DFT results

ordered Sc<sub>0.6</sub>In<sub>0.2</sub>Al<sub>0.2</sub>N in Cm, point defect O<sub>N</sub> (next to 1 In and 5 Sc), 1 in 15; r²SCAN; cell parameter a 10.46 Å; length of lattice vector b 3.140 Å; c-axis length 7.693 Å; average distance from the impurity site to the 6 nearest atoms 2.285 Å; relative change in volume per atom -0.169 %
Na3LiBrCl3 in R3m; PBEsol (remark: doubtful: it includes the strain energy of another functional's geometry); ΔE<sub>mix</sub> vs. P-43m Na<sub>3</sub>LiBr<sub>4</sub> and P-43m Na<sub>3</sub>LiCl<sub>4</sub> 2.028 meV/atom
HfWN<sub>2</sub> in P-6m2, (11-20) face, 4.4 Å film; PET-MAD-S 1.6 (machine-learned potential); surface energy γ 2.7 J/m^2
calcium fluoride in Fm-3m, neutral point defect F<sub>i</sub>, 24-atom cell; rSCAN; net spin magnetic moment per cell 1 μ_B; maximum atom-resolved spin moment 0.442 μ_B
LuNi<sub>2</sub>Si<sub>2</sub> in I4/mmm, neutral point defect Lu<sub>Ni</sub>, under -1% of biaxial strain in the (001) plane, 25-atom cell, from the pure elements; WC (remark: doubtful: it includes the strain energy of another functional's geometry); formation energy 2.8 eV
HfSe in P-6m2, (11-20) face, 8.7 Å film; r²SCAN; surface energy γ 1.6 J/m^2
SnGe4SeTe4 in Cm, P substituting for Te (site 1 of 4), 1 in 12; MACE-MPA-0 (machine-learned potential); substitutional energy 0.7 eV
rutile-type chromium dioxide, (001) face, 5.8 Å film; r²SCAN; total magnetic moment per atom 0.7 μB per atom
3R-molybdenum ditelluride, sheet, 1 layer; rev-vdW-DF2; VBM depth below vacuum 5.1 eV; vs experiment: MoTe2 (P63/mmc): ionisation energy 4.9 eV ((0001) face, photoemission)
ordered Ga<sub>0.5</sub>Al<sub>0.5</sub>P in Pmc2<sub>1</sub>, (010) face, 13.3 Å film; HSE06@PBE; VBM depth below vacuum 5.9 eV
cesium calcium bromide in P6<sub>3</sub>/mmc, (10-10) face, 20.0 Å film; RPBE; VBM depth below vacuum 6.0 eV
titanium in Fm-3m, (111) face, 14.2 Å film; vdW-DF-cx; work function Φ 4.6 eV; vs experiment: Ti (P63/mmc): work function 4.33 eV
ordered AlP<sub>0.25</sub>As<sub>0.5</sub>Sb<sub>0.25</sub> in R3m, (11-20) face, 4.1 Å film; AM05 (remark: doubtful: it includes the strain energy of another functional's geometry); surface energy γ 0.6 J/m^2
YInN<sub>2</sub> in I4<sub>1</sub>/amd; HSE06; calculated minimum direct band gap 2.553 eV
tin carbide in R3m, neutral point defect Vac<sub>Sn</sub> (site 2 of 4), 32-atom cell; r²SCAN; electronic density of states near the Fermi level (within about 0.4 eV) 0.104 states/eV per atom
hexagonal lanthanum oxide, (0001) face, 6.2 Å film; PBE; surface energy γ 0.6 J/m^2
PtBiSb in R3, point defect Pb<sub>Sb</sub> (site 2 of 2), 1 in 8; PBEsol; electronic density of states near the Fermi level (within about 0.4 eV) 0.339 states/eV per atom
ordered Ta<sub>0.6</sub>Nb<sub>0.4</sub>C in C2/m; rev-vdW-DF2; electronic density of states near the Fermi level (within about 0.4 eV) 0.341 states/eV per atom
ordered Hf<sub>0.6</sub>Zr<sub>0.4</sub>N in C2/m; PET-OMat-S (machine-learned potential); B<sub>0</sub> 245 GPa
CoCu<sub>5</sub> in P2/m, (001) face, 12.4 Å film; PBEsol; mean nearest-neighbour (NN) spacing 2.473 Å; film thickness (nucleus to nucleus) 10.24 Å; minimum nearest-neighbour distance 2.473 Å
ordered Ga<sub>0.75</sub>Al<sub>0.25</sub>As<sub>0.75</sub>Sb<sub>0.25</sub> in P3m1, (11-20) face, 6.2 Å film; PBE; VBM depth below vacuum 5.1 eV
V<sub>3</sub>Si<sub>4</sub>As<sub>2</sub> in C222, (001) face, 19.3 Å film; PET-MAD-S 1.6 (machine-learned potential); surface energy γ 2.0 J/m^2
Fe<sub>3</sub>CuCo<sub>4</sub>Mn<sub>4</sub>Ni<sub>4</sub> in I4mm; PBE; electronic density of states near the Fermi level (within about 0.4 eV) 0.762 states/eV per atom; spin polarisation in the vicinity of the Fermi level -25.92 %; maximum atom-resolved spin moment 3.303 μ_B; ΔE<sub>mix</sub> vs. P4mm FeCoMnNi and P4mm CuCoMnNi -14.01 meV/atom
ordered Ge<sub>0.5</sub>Si<sub>0.5</sub>O<sub>2</sub> in C2; PBE+rVV10L; calculated largest energy gap near the Fermi level 4.185 eV; calculated occupied-unoccupied gap 4.185 eV
tantalum pentoxide in Pmmn, (010) face, 13.1 Å film; PBEsol (remark: doubtful: it includes the strain energy of another functional's geometry); surface energy γ 0.9 J/m^2
rutile germanium dioxide in P4<sub>2</sub>/mnm, (100) face, 11.1 Å film; HSE06@PBE; conduction band minimum below the vacuum level 6.0 eV
TiW3Fe8 in P3m1; PET-OMat-S (machine-learned potential); polycrystalline shear modulus in the Voigt-Reuss-Hill approximation 91.14 GPa; Hill Young's modulus E<sub>H</sub> 233.2 GPa; c<sub>11</sub> 311.0 GPa; c<sub>12</sub> 110.5 GPa; c<sub>13</sub> 112.6 GPa; c<sub>33</sub> 294.1 GPa
HfZr in P-6m2, (11-20) surface, 6.4 Å film; SevenNet-0 (machine-learned potential); surface energy γ 1.6 J/m^2
CeFeNiSi in Cmcm, (001) face, 8.0 Å film; PET-OMat-S (machine-learned potential); surface energy γ 1.6 J/m^2
Hg4ZnTe5 in I-4m2, (100) surface, 4.6 Å film; PBE; conduction band minimum below the vacuum level 3.8 eV
ordered Mg<sub>0.5</sub>Cd<sub>0.5</sub>Te<sub>0.25</sub>Se<sub>0.75</sub> in C2; PBEsol; V/N 29 Å3/atom
cobalt, (111) film, about 8 Å thick, with Ag for the outermost Co; PBE; calculated band gap E<sub>g</sub> 0.0 eV